| Crystal | Space group | System | Theory | Volume [Å³/atom] | measured |
|---|---|---|---|---|---|
| CuPt-ordered In0.5Ga0.5Sb | - | - | PBEsol | 31.6 | - |
| TiAg | Pm-3m | - | PBE | 17.7 | TiAg (P4/mmm): volume = 17.17 Å³/atom (diffraction) |
| ordered RuPdGe0.5Si1.5 | Pm | - | PBE | 14.7 | - |
| Sc2YGa3N6 | Pm | - | MACE-MPA-0 (machine-learned potential) | 11.3 | - |
| MoAs | I41md | - | MACE-MPA-0 (machine-learned potential) | 15.9 | - |
| KZnP | P63/mmc | - | PBE+D4 | 24.2 | volume = 24.48 Å³/atom (diffraction) |
| Bi2S3 | R-3m | -0.75% biaxial strain in the (0001) plane | r2SCAN+D4 | 26.1 | unstrained Bi2S3 (Pnma): volume = 24.91 Å³/atom (diffraction) |
| Ba2SnTiO6 | P4/mmm | -1.6% biaxial strain in the (001) plane | PBE | 13.6 | - |